According to r2SCAN, Y2Fe2Co15 (space group R-3m) has a shear modulus of 66 GPa and a Young's modulus of 174 GPa.
According to r2SCAN, AgCuSiTe4Zn (space group #82) has a volume of 28 Å³ per atom.
According to PBEsol, Bi2O9Si3 (space group #176) (temperature: 300) has a lattice thermal conductivity in its best direction at 300 K by the Boltzmann equation in PBEsol of 2.37 W/(m K), a mean lattice thermal conductivity with one isotope of each element at 300 K by the Boltzmann equation in PBEsol of 2.34 W/(m K), a share of the heat-carrying phonons' scattering that is by four-phonon collisions at 300 K by the Boltzmann equation in PBEsol of 14.2 %, a free path beyond which half of the heat is carried at 300 K by the Boltzmann equation in PBEsol of 44.0 nm, a lattice thermal conductivity along a at 300 K by the Boltzmann equation in PBEsol of 2.37 W/(m K) and a lattice thermal conductivity along b at 300 K by the Boltzmann equation in PBEsol of 2.37 W/(m K).
At the r²SCAN+rVV10 level, Au3Pd (space group #139) shows a formation energy of -0.1 eV per atom. In the lab, Au3Pd (alloy, Fm-3m) shows a formation enthalpy of -32 kJ/mol (298 K, direct reaction calorimetry).
According to r²SCAN+rVV10, Cu2MgSnTe4 (space group I-42m) has a calculated Kane energy of the transition across the least direct gap of 4.73 eV.
At the r2SCAN level, Cu2Al2TeSe3 (space group C2) shows a lattice thermal conductivity along a at 300 K by the Boltzmann equation in r2SCAN of 6.11 W/(m K), a lattice thermal conductivity along b at 300 K by the Boltzmann equation in r2SCAN of 5.40 W/(m K), a lattice thermal conductivity along c at 300 K by the Boltzmann equation in r2SCAN of 5.73 W/(m K), a free path beyond which half of the heat is carried at 300 K by the Boltzmann equation in r2SCAN of 149.4 nm, a mean lattice thermal conductivity with one isotope of each element at 300 K by the Boltzmann equation in r2SCAN of 5.77 W/(m K) and a share of the heat-carrying phonons' scattering that is by four-phonon collisions at 300 K by the Boltzmann equation in r2SCAN of 13.4 %.
According to r2SCAN, CsCl-type BePd has a resistivity at 300 K of a square wire 8 nm wide in r2SCAN, with any correction for spin-orbit coupling of 24.2 μΩ cm, a Drude lifetime of the electrons at 300 K in r2SCAN, with any correction for spin-orbit coupling of 9.1 fs, a phonon-limited resistivity at 77 K by Ziman's formula in r2SCAN, with any correction for spin-orbit coupling of 1.27 μΩ cm, a plasma energy in r2SCAN, with any correction for spin-orbit coupling of 7.29 eV, a rise of the phonon-limited resistivity with temperature at 300 K in r2SCAN, with any correction for spin-orbit coupling of 0.405 % per K and a ratio of the highest to the lowest resistivity by direction in r2SCAN, with any correction for spin-orbit coupling of 1.00.
At the HSE06 level, zincblende GeSi shows a volume of 21 Å³ per atom.
According to first-order quasi-harmonic phonons in HSE06 (with r²SCAN's k-mesh correction), Mg2C3 (space group Pnnm) has a volume at 300 K with vibrations by HSE06 of 12.71 Å³ per atom and a share of the positive part of the expansion at 300 K that modes with a negative Grüneisen parameter cancel, by HSE06 of 0.00 %.
According to r2SCAN, the (041) surface of Cd6Mg5 (space group #65) has a work function of 3.8 eV.
According to Boltzmann equation in r²SCAN, with Hg's mass set to 112.4, Cd4HgTe5 (space group #160) (temperature: 300, mass of: Hg, mass: 112.4) has a share of the lattice thermal conductivity that is tunnelling between modes at 300 K by the Boltzmann equation in r2SCAN, with one element's mass changed of 6.33 %, a share of the heat-carrying phonons' scattering that is by four-phonon collisions at 300 K by the Boltzmann equation in r2SCAN, with one element's mass changed of 36.5 %, a free path beyond which half of the heat is carried at 300 K by the Boltzmann equation in r2SCAN, with one element's mass changed of 61.8 nm, a lattice thermal conductivity along a at 300 K by the Boltzmann equation in r2SCAN, with one element's mass changed of 2.13 W/(m K), a lattice thermal conductivity along b at 300 K by the Boltzmann equation in r2SCAN, with one element's mass changed of 2.13 W/(m K) and a lattice thermal conductivity along c at 300 K by the Boltzmann equation in r2SCAN, with one element's mass changed of 2.15 W/(m K).
At the r2SCAN level, the (105) surface of CaCe2ThN4 (space group I4/mmm) shows a surface energy of 1.1 J/m².
At the r2SCAN level, SrPd (space group Pm-3m) shows a bulk modulus of 48 GPa.
At the time-dependent r²SCAN level, O11Sr4V4 (space group #65) shows a main peak of electron energy loss by TDDFT of 30.9 eV.
According to Boltzmann equation in r²SCAN, As6O24SrZr4 (space group #148) has a share of the lattice thermal conductivity that is tunnelling between modes at 300 K by the Boltzmann equation in r2SCAN of 65.08 %, a ratio of the best direction's lattice thermal conductivity to the worst's at 300 K by the Boltzmann equation in r2SCAN of 1.06, a lattice thermal conductivity in its worst direction at 300 K by the Boltzmann equation in r2SCAN of 0.89 W/(m K), a mean width of the phonons, as a share of their frequency, in r2SCAN at 300 K of 7.9 % and a mean lattice thermal conductivity at 300 K by the Boltzmann equation in r2SCAN of 0.93 W/(m K).
At the PBEsol level, Co2GeMn (space group #225) shows a phonon-limited resistivity at 300 K along the best direction of 11.04 μΩ cm, a mean spin polarisation of a current that phonons alone scatter of 100 %, a size of the mean spin polarisation of a current that phonons alone scatter of 100 % and a largest spin polarisation along any direction of a current that phonons alone scatter of 100 %.
According to r2SCAN, alpha-MnS (space group #225) has a net magnetic moment of 0.0 μB per atom.
According to PBEsol, TbCuAs2 (space group P4/nmm) has a shear modulus of 54 GPa and a Young's modulus of 139 GPa.
According to r2SCAN, the (101) surface of N3Zr4 (space group #12) has a surface energy of 1.6 J/m².
According to r2SCAN, Ag11Sr3 (space group #71) has a net magnetic moment of 0.0 μB per atom.
According to r2SCAN, Ti4NbN4 (space group I4/m) has a density of 5.89 g/cm³, an energy above competing phases of 32 meV/atom, a cohesive energy of 6.63 eV/atom and a states at Fermi level of 0.44 per eV per atom.
According to r²SCAN+rVV10, Ge4SeSnTe4 (space group #160) has a calculated band gap of 0.6 eV.
According to HSE06 with spin-orbit coupling where it matters, averaged at 300 K, over all directions, AsIn3SSe2 (space group #8) (carriers: holes) has a mean hole mass in HSE06 of 0.58 mₑ.
At the r²SCAN, harmonic level, ScAlCO (space group R-3m) shows a lowest optical phonon at Γ (negative if imaginary) by r2SCAN of 136 cm⁻¹, a highest phonon at Γ without the LO shift by r2SCAN of 759 cm⁻¹, a lowest phonon among the waves that double the cell (negative if imaginary) by r2SCAN of 83 cm⁻¹, a most imaginary phonon (negative, or 0 if there is none) by r2SCAN of 0 cm⁻¹, a top of the phonon spectrum by r2SCAN of 787 cm⁻¹ and a mean phonon frequency by r2SCAN of 420 cm⁻¹.